With r2SCANh, we obtain for BaCaSn2O6 (space group I-42m) a theoretical band-gap energy of 3.16 eV. Calculations on spinel sodium tungstate (-4.5% uniaxial strain along [111], other dimensions held) with PBE yield a theoretical band-gap energy of 5.20 eV. With r²SCAN, we obtain for Cu2ZnSnO4 (space group P4mm) (at 3 GPa) a theoretical band-gap energy of 0.00 eV. With HSE06@PBE, we obtain for MgZnSe2 (space group R3m) a theoretical band-gap energy of 2.63 eV. Calculations on KLaZr2O6 (space group Pmma) with HSE06@PBE yield a theoretical band-gap energy of 5.27 eV. With PBEsol, we obtain for PtPdSnSi (space group Pmc21) (-1.5% biaxial strain in the (010) plane, other dimensions held) a theoretical band-gap energy of 0.00 eV. With revPBE+D3(BJ), we obtain for ordered ZnSi0.25Ge0.75N2 (space group P1) (-1.2% uniaxial strain along [010]) a theoretical band-gap energy of 2.17 eV. With WC, we obtain for Ga2NP (space group P3m1) (+3% biaxial strain in the (0001) plane, other dimensions held) a theoretical band-gap energy of 0.00 eV. Calculations on ordered Cd0.5Zn0.5Se0.5Te0.5 (space group Pm) with PBE yield a theoretical band-gap energy of 0.22 eV. Calculations on Hf2ZrNbO8 (space group Pmm2) (-0.75% biaxial strain in the (001) plane) with PBE yield a theoretical band-gap energy of 0.00 eV. Calculations on a sheet of VSeTe with PBE yield a theoretical band-gap energy of 0.19 eV. With AM05, we obtain for BeLa3PS4 (space group P-43m) (+3.6% biaxial strain in the (111) plane, other dimensions held) a theoretical band-gap energy of 1.59 eV. With PBE0, we obtain for cubic barium zirconate (space group Pm-3m) (-1.5% biaxial strain in the (001) plane) a theoretical band-gap energy of 5.41 eV. In the lab, unstrained BaZrO3 (perovskite, Pm-3m) shows a band gap of 5.0 eV (powder, optical spectroscopy). With HSE06@PBE, we obtain for Zn2TeSe (space group P-4m2) (+0.5% biaxial strain in the (100) plane) a theoretical band-gap energy of 1.64 eV. In experiments on unstrained ZnSe0.5Te0.5 (alloy, F-43m), the band gap is 2.12 eV. Calculations on Sr3ZrRuO7 (space group I4mm) (at 4 GPa) with HSE06 yield a theoretical band-gap energy of 0.00 eV. Calculations on HfGeSi4N8 (space group R3m) (-3% biaxial strain in the (10-10) plane) with LDA yield a theoretical band-gap energy of 1.30 eV. With LDA, we obtain for InTl2GaSe4 (space group P2/m) a theoretical band-gap energy of 0.00 eV. With PBE0, we obtain for alpha-rubidium tetrafluoroaluminate (space group P4/mbm) a theoretical band-gap energy of 9.90 eV. With r²SCAN, we obtain for ordered Ge0.25Si0.75 (space group P3m1) (+3% biaxial strain in the (0001) plane, other dimensions held) a theoretical band-gap energy of 0.55 eV. Calculations on Li2CuCl3 (space group P-3m1) with PBEsol yield a theoretical band-gap energy of 2.35 eV. Calculations on ordered MoS1.5Te0.5 (space group P3m1) (-4.5% biaxial strain in the (0001) plane, other dimensions held) with HSE06@PBE yield a theoretical band-gap energy of 0.98 eV. Calculations on CaCuOSe (space group Cmcm) with WC yield a theoretical band-gap energy of 0.00 eV. Calculations on yttrium niobate (space group P21) (-2.4% biaxial strain in the (100) plane) with PBEsol yield a theoretical band-gap energy of 2.38 eV. Measurements on unstrained YNbO4 (C2/c) find a band gap of 4.1 eV (powder, absorption edge and luminescence excitation). With LDA, we obtain for nickel(II) sulfide (space group P63/mmc) (on the lattice of NiSe) a theoretical band-gap energy of 0.00 eV. In experiments on unstrained NiS (hexagonal NiAs-type, low-temperature phase, P63/mmc), the band gap is 0.15 eV (single crystal, optical reflectivity).